First-principles data

formula & space group & case & method & calculated bandgap energy [eV] & measured \\
\hline
Au$_4$Rb$_4$Se$_2$TeS & No. 44 & - & r2SCAN0 & 3.53 & - \\
CaBa$_2$B$_2$Se$_4$S$_2$ & No. 2 & - & DD-RSH-CAM & 3.23 & - \\
CoAl & R-3m & - & rSCAN & 0.00 & CoAl (Pm-3m): band gap 0 eV (metallic, no gap) \\
Ga$_4$NP$_2$As & No. 25 & keeping the Al$_4$NP$_2$As lattice & B3LYP & 1.52 & - \\
Y2CSe & P63/mmc & - & HSE12s & 0.50 & - \\
TiSe$_2$ & No. 186 & - & HSE06 & 0.00 & TiSe2 (P-3m1): band gap 0.07 eV \\
SnZrSe4 & I-4 & on the lattice of SnGeSe4 & DD-r2SCANH & 2.12 & - \\
L12 GaFe$_3$ & - & - & rSCAN & 0.00 & - \\